Relaxed structures from a DFT study of β-Ga2O3 (C2/m) with I on 2.78% of the O sites (1.6×10²¹ cm⁻³); periodic array of neutral dopants, site beside 3 Ga (1 of them tetrahedral), at the undoped r2SCAN lattice

They can include metastable forms, forms that only their symmetry keeps from distorting, and reference structures, such as a clean host or a free molecule. Many lattices were held, and may come from another functional.

A doped cell (24 Ga, 1 I and 35 O atoms), relaxed in r2SCAN on the undoped crystal's lattice:
60
Lattice="4.7396 4.5596 5.6432 -4.7396 4.5596 -5.6432 -7.5168 4.5596 5.6385" pbc="T T T"
Ga -4.02 4.565 -3.946
O -3.535 4.512 -2.162
Ga -6.815 7.594 -1.662
O -5.834 6.058 -1.374
Ga -3.988 5.935 -0.878
O -8.173 7.597 -0.386
O -1.99 3.035 -0.307
O -2.036 6.035 -0.289
O -4.083 7.594 0.327
O -10.23 9.161 0.35
O -4.12 4.508 0.411
Ga 0.283 3.025 0.636
Ga -8.315 6.075 0.98
Ga -8.313 9.121 0.978
Ga -2.26 1.487 1.122
Ga -2.257 4.579 1.12
Ga -2.175 7.593 1.056
O -0.37 4.596 1.345
O -6.409 6.107 1.345
O -6.408 9.088 1.34
O -0.374 1.463 1.354
O -0.284 7.592 1.429
Ga -5.393 7.598 1.64
Ga -5.491 4.562 1.695
Ga 0.717 6.056 1.695
O -8.774 7.598 2.086
O -2.598 3.034 2.229
O -2.629 6.099 2.226
O -2.632 9.086 2.227
O -8.485 10.586 2.197
I 1.544 3.035 3.032
O -4.993 4.544 3.446
O -4.882 7.599 3.376
O -4.991 10.652 3.445
O 1.2 6.115 3.48
Ga -8.379 7.602 3.82
Ga -2.089 6.09 3.97
Ga -2.092 9.099 3.97
Ga -8.198 10.603 4.034
O -1.093 4.57 4.266
O -7.245 6.19 4.343
O -1.084 7.596 4.266
O -7.243 9.014 4.329
O -7.241 12.159 4.321
Ga -5.251 6.088 4.526
Ga -5.256 9.109 4.527
Ga 0.804 7.594 4.621
Ga -5.343 12.157 4.637
Ga 0.751 4.694 4.766
O -3.407 6.072 5.274
O -3.408 9.122 5.276
O 2.703 4.595 5.354
O -5.429 7.597 5.832
O -5.491 10.593 5.993
O 0.618 6.122 6.054
Ga -3.554 7.599 6.677
O -1.673 7.599 6.966
Ga -0.754 6.074 7.339
O -3.747 9.171 7.844
Ga -3.457 9.158 9.68
